Computed values

Ta2Se5 (Pmmn) was studied in MGGAC, where its calculated band gap equals 1.3 eV.
In experiments on Xe (Fm-3m), the band gap is 9.3 eV (exciton series limit in absorption and reflection). Within DD-RSH-CAM, xenon (Im-3m) is found to have a calculated band gap of 10.3 eV.
In experiments on unstrained Bi2Se3 (quintuple-layer structure, R-3m), the band gap is 0.3 eV (ARPES). orthorhombic bismuth triselenide (Pnma) (+1.5% isotropic strain within the (001) plane) was studied in evGW0@r2SCAN (remark: doubtful: the step to a band edge, which was taken from another method's bands, may not hold here), where its calculated band gap equals 1.4 eV.
PdNi2Si2 (I4/mmm) (at 6 gigapascals) was studied in HSE06, where its calculated band gap equals 0.0 eV.